DFT results

Sn3Ge2 (F222), Al substituting for Sn (site 2 of 3), 1 in 18; PET-MAD-S 1.6 (machine-learned potential); energy of substitution: 0.09 eV
tetragonal Nb6WPd (I4/mmm, No. 139), (100) facet, 6.9 Å slab; MACE-MPA-0 (machine-learned potential); surface formation energy: 2.11 J m-2
monoclinic In2Al3N5 (C2, No. 5), (100) facet, 3.6 Å slab; N12; valence band maximum below the vacuum level: 4.65 eV
ZrSnS3Se (Imm2), neutral Se vacancy, 24-atom cell; optB86b-vdW; computed gap between the highest occupied and lowest unoccupied levels: 0.000 eV
In4Ga3P6As (Imm2), S substituting for P (site 6 of 6), 1 in 12; r2SCAN; a: 4.108 Å; cell parameter along the b axis: 4.057 Å; c-axis lattice parameter: 40.15 Å; avg. dopant–NN distance (4 neighbors): 2.545 Å; change in cell volume per atom: 0.889 %
monoclinic Ta2W3C5 (Cm, No. 8), Mo at the W position (Mo_W) (site 2 of 2), substitution level 1/9; MN15-L; DOS within ~0.4 eV of EF: 0.472 states/eV per atom
zeta′-Au5Sn, Ga at the Au position (Ga_Au) (next to 10 Au and 2 Sn), doped with 20% gallium; LDA; DOS within ~0.4 eV of EF: 0.311 states/eV per atom
trigonal K3TiNb2O9 (P-3m1, No. 164), neutral O self-interstitial (O_i), 30-atom supercell, referenced to the pure elements; r2SCAN; defect formation enthalpy ΔHf: 0.63 eV
rhombohedral Cd2Zn3S2Te3 (R3m, No. 160); HISS; computed direct band gap: 1.261 eV
ScInGaN3 (C2), neutral N vacancy (site 3 of 3), 36-atom cell, from the pure elements; HSE06 (remark: doubtful: it includes the strain energy of another functional's geometry); defect formation enthalpy ΔHf: 2.93 eV
monoclinic IrNi5 (Cm, No. 8), (010) facet, 6.4 Å slab; r2SCAN; DOS within ~0.2 eV of EF: 0.989 states/eV per atom; spin polarization ratio near the Fermi energy: -69.60 %; maximum site-projected spin moment: 0.965 μ_B
SrLaGe4 (I-4m2), neutral Sr vacancy, 30-atom cell, from the pure elements; r2SCAN; defect formation enthalpy ΔHf: 3.01 eV
HfPd4Zn5 (P4/mmm), (101) surface, 12.1 Å film; PBEsol; WF: 4.37 eV
trigonal Ba3HfSn2O9 (P-3m1, No. 164), Sr at the Ba position (Sr_Ba) (site 2 of 2), substitution level 1/9; HSE06; computed width of the largest electronic gap close to EF: 4.463 eV; computed gap between the highest occupied and lowest unoccupied levels: 4.463 eV
Rb3BiF6 (R3), neutral Rb vacancy (site 2 of 3), 30-atom cell, from the pure elements; r2SCAN; defect formation enthalpy ΔHf: 5.01 eV
rhombohedral Mn2ZnC (R3m, No. 160), (11-20) facet, 8.4 Å slab; r2SCAN (remark: doubtful); surface formation energy: 1.87 J m-2
monoclinic Zn3SiGe2P6 (C2, No. 5); optB86b-vdW; directional harmonic mean hole mass ⟨1/mh*⟩⁻¹: 0.196 m₀
cubic SrPb3 (Pm-3m, No. 221); HSE06; computed band gap: 0.00 eV [observed: band gap = 0 eV (a metal, no gap)]
tetragonal Cu2HgSnS4 (I-42m, No. 121), Mg at the Cu position (Mg_Cu), substitution level 1/8; HSE06; computed width of the largest electronic gap close to EF: 0.646 eV; computed gap between the highest occupied and lowest unoccupied levels: 0.000 eV [observed: undoped Cu2HgSnS4 (I-42m): band gap = 0.9 eV (powder, diffuse reflectance)]
monoclinic CsRb2I3Br6 (C2/m, No. 12); PBEsol+D3(BJ); conduction-band effective mass: 0.73 m₀
monoclinic SnTiO3 (P2_1/m, No. 11); PBEsol+U; conduction-band effective mass: 0.65 m₀
TaNbMoP3 (Amm2), neutral P vacancy (next to 2 Nb and 4 Ta), 30-atom cell; r2SCAN; DOS within ~0.4 eV of EF: 0.391 states/eV per atom
trigonal Li2BaCaP2 (P-3m1, No. 164); SCAN+rVV10; directional harmonic mean hole mass ⟨1/mh*⟩⁻¹: 0.273 m₀
tetragonal Ta2Ir2Au (P4/mbm, No. 127); optB86b-vdW; DOS within ~0.4 eV of EF: 0.606 states/eV per atom